WPt2 (Immm) / WC / theoretical band gap 0.00 eV
cubic TiPtSi (F-43m) / HSE06 / theoretical band gap 1.70 eV
Z-phase TaCrN (P4/nmm), +0.75% biaxial strain in the (001) plane / HSE06 / theoretical band gap 0.00 eV
PdTe (P42/mmc) / rev-vdW-DF2 / theoretical band gap 0.00 eV [experimental value: PdTe (P63/mmc): band gap = 0 eV (a metal, no gap)]
cubic MnRhPtZn (F-43m) / WC / theoretical band gap 0.00 eV
Zn2GeSiP4 (I-4) / PBE0 / theoretical band gap 2.55 eV
rock-salt ZnO (Fm-3m) / HSE06 / theoretical band gap 2.70 eV [experimental value: ZnO (P63mc): band gap = 3.44 eV]
tetragonal Ca<sub>2</sub>La<sub>4</sub>Sn<sub>2</sub>CN (I4/mmm) / HSE06 / theoretical band gap 0.00 eV
tetragonal Mg<sub>2</sub>ScPd<sub>3</sub> (P4/mmm), +1.5% [110] uniaxial strain / TM / theoretical band gap 0.00 eV
rhombohedral rubidium hexafluoridobromate(V) (R-3m), under biaxial strain of +3% in the (10-10) plane / r2SCAN+D3(BJ)-ATM / theoretical band gap 4.22 eV
tetragonal CeSnO<sub>4</sub> (P4/mmm), under biaxial strain of -3% in the (001) plane / r2SCAN+D3(BJ)-ATM / theoretical band gap 1.51 eV
rhombohedral NiSnF<sub>6</sub> (R-3), -2% [0001] uniaxial strain / DD-r2SCANH / theoretical band gap 8.53 eV
tetragonal SnSi<sub>9</sub> (I-4) / r2SCAN / theoretical band gap 0.78 eV
trigonal LaAuMgSb<sub>2</sub> (P3m1) / HSE06 / theoretical band gap 0.28 eV
orthorhombic InGa<sub>3</sub>PAs<sub>3</sub> (Pmm2) / r2SCAN+D3(BJ) / theoretical band gap 0.99 eV
LaPd2Au (R-3m) / LDA / theoretical band gap 0.00 eV